Computed values

[OFR2] tetragonal Sr2Zn4GeSi3 (P-4m2, tetragonal), +2% biaxial strain in the (001) plane, other dimensions held: calculated energy band gap = 0.00 eV
[PET-OMat-S (machine-learned potential)] tetragonal Cu2CdPbTe4 (I-42m, tetragonal) (remark: without LO-TO splitting): ω_max(Γ) = 161 cm-1
[ωB97X] rhombohedral LiInO2 (R-3m, rhombohedral): calculated energy band gap = 7.93 eV [observed: LiInO2 (I41/amd): optical gap = 4.0 eV (from a Tauc plot, at an unstated temperature, by diffuse reflectance, on a powder)]
[rVV10] C18H12AuS12 (P-1): average DOS within approximately ±0.4 eV of the Fermi level = 0.128 states/eV per atom
[DFT (PBEsol)] tetragonal Mn5ZnGa4 (P4/mmm, tetragonal), +2.4% biaxial strain in the (001) plane, other dimensions held: avg. NN distance r_NN = 2.626 Å, shortest Zn–neighbor distance in the first coordination shell = 2.637 Å, distance from zinc to the furthest atom in its first coordination sphere = 2.742 Å
[DFT (r2SCAN)] tetragonal Cu2CdGeTe4 (I-42m, tetragonal), +2.4% biaxial strain in the (001) plane, other dimensions held: strain energy per atom = 10.47 meV/atom, half-trace of the in-plane stress tensor (compression negative) = 2.398 GPa
[rev-vdW-DF2] monoclinic Tl2SnF2Cl4 (C2/m, monoclinic), -1% biaxial strain in the (001) plane: CBM effective mass = 0.80 m_0
[DFT (PBEsol)] cubic ThRhP (F-43m, cubic): CBM effective mass = 0.29 m_0
[hybrid DFT (HSE06)] monoclinic Ba4W2SO7 (C2/m, monoclinic) (remark: doubtful: a missing or small moment may come from starting with too little spin, or none): calculated energy band gap = 0.00 eV
[SevenNet-l3i5 (machine-learned potential)] Ba4CaTe5 (R-3m): formation energy = -1.79 eV per atom
[revPBE0] In7P4As3 (R3m), R3m order with 43% unlike pairs (remark: doubtful: it includes the strain energy of another functional's geometry): E_rel (reference: R3m ordering, 29% unlike pairs) = 0.132 meV/atom
[MACE-MPA-0 (machine-learned potential)] tetragonal CrPd5Te (P4/mmm, tetragonal): Hill-averaged shear modulus G_H = 42.96 GPa, aggregate Young's modulus Y (VRH) = 114.4 GPa, isotropic Poisson ratio (VRH) = 0.332, aggregate compressional wave velocity V_P = 4.162 km/s, polycrystalline shear wave velocity = 2.089 km/s, θ_D from the mean sound velocity = 270.5 K